Simulation summary

| Formula | Symmetry | Case | Theory | Result | experiment |
|---|---|---|---|---|---|
| K2Ba2BiSb | P-4m2 | 1 + 1 superlattice | PBEsol | V/N 45.9 Å^3/atom | - |
| IrMo3Zr2 | R-3m, rhombohedral | shear strain of +1.5% between the [11-20] and [1-100] directions | HISS | calculated band-gap energy 0.00 eV | - |
| BiBr6Na2Tl | R3, rhombohedral | - | PBEsol | formation energy per atom -1.20 eV/atom | - |
| BPt2 | P63/mmc, hexagonal | - | r2SCAN | a 2.926 Å; lattice parameter c 10.35 Å; density 17.36 g/cm³; average nearest-neighbor distance ⟨dNN⟩ 2.184 Å | - |
| AgAuMgY | F-43m, cubic | - | LDA | K0 95 GPa | - |
| O8SrV2Zr | P-3m1, trigonal | - | PET-MAD-S 1.6 (machine-learned potential) | K0 75 GPa | - |
| Ag2Zn2AlGaTe6 | P1 | - | r²SCAN+D4 | formation energy per atom -0.41 eV/atom | - |
| In3BN4 | P-43m | - | SevenNet-0 (machine-learned potential) | Voigt–Reuss–Hill shear modulus 60.26 GPa; aggregate Young's modulus Y (VRH) 159.3 GPa; elastic stiffness c11 205.2 GPa; elastic stiffness c12 121.1 GPa; elastic stiffness c44 76.71 GPa; Hill-averaged Poisson ratio 0.322 | - |
| β-HgS | F-43m | - | PBEsol | V/N 25.5 Å^3/atom | volume = 25.05 Å³/atom (diffraction) |
| BaGa2SSeTe2 | Ama2, orthorhombic | - | PBEsol | longitudinal wave velocity of the polycrystalline aggregate 3.139 km s⁻¹; transverse wave speed cT in a polycrystalline solid 1.777 km s⁻¹; elastic Debye temperature θD 187.7 K | - |
| MoNb5 | Cmmm, orthorhombic | - | LDA | average DOS within approximately ±0.4 eV of the Fermi level 1.225 states/eV per atom | - |
| tetra-auricupride (AuCu) | - | - | r2SCAN | V/N 14.5 Å^3/atom | volume = 14.39 Å³/atom (diffraction) |
| SrSc2O4 | P21/m | - | r2SCAN | elastic Debye temperature θD 530.3 K | - |
| Ca3Ga2P4 | C2/c | - | r²SCAN+SOC | calculated band-gap energy 1.31 eV | - |
| ordered In0.25Al0.75P0.25As0.75 | Pmm2, orthorhombic | - | PBEsol | frequency of the lowest Γ-point optical mode (negative values denote imaginary frequencies) 56.17 1/cm | - |
| Cd3MgSe7Zn3 | R3m, rhombohedral | - | r2SCAN | V/N 25.8 Å^3/atom | - |